Formula	Symmetry	System	Theory	Remark	Result	measured
MgInAlO4	R3m	at 4.5 GPa	DFT-r2SCAN	-	volume 11 Å³ per atom	-
InGa5Te5Se	-	sheet, +0.75% biaxial strain in its plane	RPBE	doubtful	ionization potential 5.2 eV	-
In2Ga2N3Sb	Pm	-	MS2	-	density of states within about 0.2 eV of the Fermi level 0.146 states/eV per atom	-
Mg2Co3Cu3C2	P-4m2	-	LAK	doubtful: a missing or small moment may come from starting with too little spin, or none	density of states within about 0.2 eV of the Fermi level 0.505 states/eV per atom	-
wurtzite AlN	P63mc	+2.25% shear strain between [1-100] and [0001]	GW (G₀W₀@PBE)	-	calculated band gap 5.6 eV	unstrained AlN (wurtzite, P63mc): band gap = 6.2 eV (300 K, direct)
PbSnO2	P4mm	-	rev-vdW-DF2	-	mean electron mass 0.29 electron masses	-
ScInAl2N4	P2/m	-	PET-MAD-S 1.6 (machine-learned potential)	without LO-TO splitting	top optical phonon 709 cm⁻¹	-
antimony(III) bromide (SbBr3)	P63	-	PET-MAD-S 1.6+D3(BJ) (machine-learned potential)	-	volume 36 Å³ per atom	SbBr3 (P212121): volume = 34.39 Å³/atom (diffraction)
HgMg7Te8	Pm	-	DFT-r2SCAN	-	density 4.257 g/cm³; mean distance to the nearest neighbour 2.798 Å; lattice constant a 7.921 Å; lattice constant b 4.586 Å; lattice constant c 15.18 Å; β of the conventional cell 100.1 °	-
manganese nickel nitride (Mn3NiN)	P4/mmm	-	DFT-PBEsol	-	lattice constant a 3.696 Å; lattice constant c 3.729 Å; density 7.743 g/cm³; mean distance to the nearest neighbour 2.004 Å	-
AlB3P4	Imm2	-	GFN1-xTB (tight binding)	doubtful: it relaxed to a cell whose proportions differ from the given one's by over 8%	volume 19 Å³ per atom	-
CdSiN2	R3m	+0.5% equibiaxial strain in (0001)	DFT-PBEsol	-	lattice constant a 3.148 Å; lattice constant c 17.08 Å; density 5.724 g/cm³; mean distance to the nearest neighbour 1.835 Å; shortest distance from Si to its first shell of neighbours 1.633 Å; longest distance from Si to its first shell of neighbours 1.633 Å	-
1T-tin(IV) selenide	P-3m1	-3% equibiaxial strain in (0001)	rev-vdW-DF2	without LO-TO splitting	top optical phonon 244 cm⁻¹	-
zirconium orthosilicate (ZrSiO4)	P2	-	MACE-MPA-0 (machine-learned potential)	-	energy of formation -3.1 eV per atom	ZrSiO4 (phase not stated): formation enthalpy = -2033.4 kJ/mol (298 K)
Mg3Cd2Zn3S8	Cmm2	-	PET-OMat-S (machine-learned potential)	-	lowest optical phonon at the zone centre (negative if imaginary) 58.27 cm⁻¹	-
YCo9Si4	I4/mcm	-	DFT-PBE	-	lattice constant a 7.694 Å; lattice constant c 11.43 Å	a = 7.754 Å (single crystal, 295 K, single-crystal X-ray diffraction)
Cd3HgS4	P3m1	-	MACE-MPA-0+D3(BJ) (machine-learned potential)	-	volume 26 Å³ per atom	-
RhCu2	P-3m1	-	DFT-PBEsol	-	energy of formation 0.0 eV per atom	-
KCO2	C2/m	-	rev-vdW-DF2	doubtful	hole mass (harmonic mean over directions) 4.059 m_e	-
Hg2Zn3SeTe4	Imm2	+3% biaxial strain in the (001) plane	DFT-PBEsol	-	mean in-plane stress, positive in tension 1.465 GPa	-
Cd4SSe2Te	Cm	-	DFT-r2SCAN	-	hole mass (harmonic mean over directions) 0.256 m_e	-
scandium orthotantalate (ScTaO4)	Cmmm	-	DFT-PBE	-	hole mass (harmonic mean over directions) 2.234 m_e	-
B2 AlRu	Pm-3m	uniaxially strained by -2% along [111]	DFT-PBE	-	density of states within about 0.2 eV of the Fermi level 0.762 states/eV per atom; mean Fermi velocity 5.718 10⁵ m/s	-
Co3NiGe2Si2	Pm	-	DFT-PBEsol	-	density 7.460 g/cm³; mean distance to the nearest neighbour 2.280 Å; lattice constant a 5.221 Å; lattice constant b 3.152 Å; lattice constant c 5.909 Å; β of the conventional cell 90.00 °	-